Simulation summary

According to r²SCAN+U, brannerite-type CoV2O6 has a max. atomic moment of 2.57 μ_B, a magnetisation μ_0M of 0.00 T and a FM stabilisation energy against the most favourable competing order of -1 meV per magnetic atom. As measured, CoV2O6 (C2/m) has an ordered moment of 4.77 μB (for Co, including a large orbital part, at 4 K, by neutron diffraction, on a powder) and a saturation moment per atom of 0.5 μB (powder, in a saturating field, 2 K, SQUID-VSM).
According to r2SCAN, orthorhombic MgFe2O4 (No. 63) has a max. atomic moment of 3.77 μ_B, a magnetisation μ_0M of 0.00 T and a FM stabilisation energy against the most favourable competing order of -165 meV per magnetic atom. Experiment gives MgFe2O4 (spinel, Fd-3m) an ordered moment of 3.89 μB (for Fe, Fe3+ on tetrahedral A site, 14 mol% Mg on A sites, neutron diffraction) and a saturation magnetisation of 0.138 T (298 K, depends on heat treatment).